GGA-PBEsol predicts that GaSb has a bulk modulus of 52 GPa. When GaSb (F-43m) is measured, the bulk modulus is 57 GPa (zincblende).
LAK predicts that CdHgTe2 in R3m has a formation energy of -0.32 eV per atom.
PBE+D3(BJ) gives 1T-HfS2 in #164 (+3% isotropic strain within the (0001) plane) a lattice constant a of 3.706 Å, a lattice constant c of 5.683 Å, a density of 5.958 g/cm³, a mean distance to the nearest neighbour of 2.559 Å, a shortest distance from S to its first shell of neighbours of 2.559 Å and a longest distance from S to its first shell of neighbours of 2.559 Å. As measured, unstrained HfS2 (CdI2 type, P-3m1) has a = 3.635 Å. As measured, unstrained HfS2 (P-3m1) has a density of 6.03 g/cm³.
HSE06 predicts that a 2D sheet of GeSb2SeTe3 (uniaxial strain ε_xx = -1%, x ∥ shortest lattice vector) (remark: doubtful) has an electron affinity of 4.59 eV.
PBE+D3(BJ) gives monoclinic InVS2Se2 in #8 (uniaxial [001] strain of +1.5%) a density of states within about 0.2 eV of the Fermi level of 0.263 states/eV per atom, a spin polarisation near the Fermi level of 79.16 %, a largest spin moment on one atom of 1.721 μB, an energy relative to the unstrained cell of 0.976 meV/atom and a uniaxial stress, positive in tension of 1.028 GPa.
r2SCANh gives In4S3Se3 in R32 (-3.6% biaxial strain in the (10-10) plane) (remark: doubtful: the step to a band edge, which was taken from another method's bands, may not hold here) a calculated smallest direct gap of 0.754 eV.
MACE-MPA-0+D3(BJ) (machine-learned potential) predicts that Zr3Si3N8 in R3 (-0.5% uniaxial strain along [0001]) has a volume of 11.5 Å³ per atom.
LDA predicts that orthorhombic GaB3N2P2 in #44 (+1.6% isotropic strain within the (010) plane) has a volume of 13.9 Å³ per atom.
SevenNet-l3i5 (machine-learned potential) gives CoAl3 in Pm-3m (-2.4% uniaxial strain along [111]) (remark: without LO-TO splitting) a highest zone-center phonon of 434 cm⁻¹.
GGA-PBE predicts that elpasolite K2LiScF6 in #225 (at p = 6 GPa) (remark: doubtful) has an electron effective mass of 6.39 electron masses.
LDA predicts that orthorhombic NaTaO3 in #38 has a volume of 12.0 Å³ per atom. As measured, NaTaO3 (Pnma) has a volume of 11.74 Å³/atom (diffraction).
PET-OMat-S (machine-learned potential) gives trigonal CdAs2O6 in #162 (fixed MnAs2O6 cell) a lowest optical phonon at the zone centre (negative if imaginary) of 143.1 cm⁻¹.